{"compound": "GeBiSb3S7", "space_group": "#156", "method": "PBE0@PBE", "calculated energy gap [eV]": 1.40}
{"compound": "Ba2TiSnO6", "space_group": "#123", "system": "+2.4% uniaxial strain along [001], other dimensions held", "method": "HSEsol", "calculated energy gap [eV]": 2.83}
{"compound": "C15 CaNi2", "method": "DFT (PBE)", "calculated energy gap [eV]": 0.00, "lab value": "band gap 0 eV (a metal, no gap)"}
{"compound": "Cu3Se2", "space_group": "P-421m", "method": "r2SCAN+D3(BJ)-ATM", "calculated energy gap [eV]": 0.00}
{"compound": "Al4SbAs2P", "space_group": "P-42m", "method": "mBJ", "calculated energy gap [eV]": 1.31}
{"compound": "YAlO3", "space_group": "#74", "system": "+1.5% uniaxial strain along [001]", "method": "HSE06@PBE", "calculated energy gap [eV]": 6.17}
{"compound": "TaNbO5", "space_group": "#26", "system": "+2.4% biaxial strain in the (010) plane", "method": "DFT (PBEsol)", "calculated energy gap [eV]": 2.59}
{"compound": "WO3", "space_group": "#221", "system": "+1% biaxial strain in the (001) plane", "method": "rSCAN", "calculated energy gap [eV]": 0.51, "lab value": "unstrained WO3 (phase not stated): band gap 2.7 eV (indirect, approximate)"}
{"compound": "BaTe3", "space_group": "#113", "method": "HSE06@PBE", "calculated energy gap [eV]": 1.07}
{"compound": "Na4LiBr5", "space_group": "#139", "system": "+0.5% uniaxial strain along [001]", "method": "RPBE+D3", "calculated energy gap [eV]": 4.35}
{"compound": "GeSc2SeTe3", "space_group": "Imm2", "method": "TASK", "calculated energy gap [eV]": 0.50}
{"compound": "Mn3SnC", "space_group": "#221", "system": "-1% biaxial strain in the (001) plane", "method": "DFT (PBE)", "calculated energy gap [eV]": 0.00, "lab value": "unstrained Mn3SnC (Pm-3m): band gap 0 eV (a metal, no gap)"}
{"compound": "B2NP", "space_group": "R3m", "method": "HSE06@PBE", "calculated energy gap [eV]": 1.16}
{"compound": "Mo4S3Se3Te2", "space_group": "#156", "method": "optB88-vdW", "calculated energy gap [eV]": 0.19}
{"compound": "Ge2Si", "space_group": "I-4m2", "system": "-1% biaxial strain in the (110) plane", "method": "PBE0@PBE", "calculated energy gap [eV]": 1.45}
{"compound": "GaAl2Sb3", "space_group": "#156", "method": "DFT-LDA", "calculated energy gap [eV]": 0.37}